Computed values

compound  space group  case  functional  cell volume per atom [Å³/atom]  lab value
FeV<sub>2</sub>NbTi<sub>2</sub>  C2/m  -4.5% biaxial strain parallel to (100)  HSE06  14.1  -
Ir<sub>3</sub>Rb<sub>2</sub>CsTe<sub>6</sub>  Cm  -  r2SCAN  30.1  -
GaIn<sub>4</sub>P<sub>5</sub>  I-4  -  r2SCAN  24.5  -
AlCuPtAg  Pmmm  -  PET-MAD-S 1.6 (machine-learned potential)  14.4  -
Bi<sub>2</sub>MgO<sub>6</sub>  P-31m  -  PET-OMAD-S (machine-learned potential)  12.9  -
Bi<sub>2</sub>MgSrCs<sub>2</sub>  P-4m2  -  LAK  46.3  -
Pd<sub>2</sub>TiHf<sub>3</sub>  P4mm  -0.8% biaxial strain parallel to (001)  MACE-MPA-0 (machine-learned potential)  18.6  -
hcp Fe  P6<sub>3</sub>/mmc  -0.75% biaxial strain parallel to (11-20)  r²SCAN-L  9.9  unstrained Fe (Im-3m): volume = 11.76 Å³/atom (298 K, diffraction)
ZnNaAsO<sub>4</sub>  I-4  -  r2SCAN  14.2  -
Sc<sub>2</sub>Sb  P4/nmm  -  HSEsol  22.4  volume = 23.09 Å³/atom (293 K, diffraction)
Pb<sub>2</sub>Ag<sub>2</sub>BrCl<sub>5</sub>  Cm  -  r2SCAN  33.0  -
RhIrLa  Imma  -  r2SCAN  18.9  -
MgCs<sub>2</sub>ICl<sub>3</sub>  Immm  -  PET-OMAD-S (machine-learned potential)  34.9  -
NaK<sub>2</sub>SbO<sub>4</sub>  I-4  -  PBEsol+D3  17.6  -
BePb<sub>2</sub>S<sub>3</sub>  Immm  -  rVV10+SOC  22.3  -
VZr<sub>3</sub>N<sub>4</sub>  Pmm2  -  PBEsol  11.0  -
BiLaCaTe  R3m  -  PBEsol  33.6  -
Cs<sub>2</sub>TeCl<sub>4</sub>I<sub>2</sub>  I4/mmm  under an applied pressure of 1.5 GPa  PET-OMat-S (machine-learned potential)  35.5  -
SnPb<sub>2</sub>SeTe<sub>2</sub>  C2  -  optPBE-vdW  33.5  -
Cu<sub>4</sub>Ca<sub>2</sub>Te<sub>3</sub>Se  Cm  under an applied pressure of 3 GPa  SevenNet-l3i5 (machine-learned potential)  22.1  -
Al<sub>2</sub>GaIn<sub>3</sub>N<sub>6</sub>  P3m1  -  r2SCAN  13.1  -
AuVNb<sub>2</sub>  Ama2  -  SevenNet-0 (machine-learned potential)  17.2  -
1T-PtS<sub>2</sub>  P-3m1  -  SevenNet-l3i5+D3(BJ) (machine-learned potential)  17.7  volume = 18.26 Å³/atom (diffraction)
CaSb<sub>2</sub>S<sub>4</sub>  R-3m  -  rev-vdW-DF2  24.2  -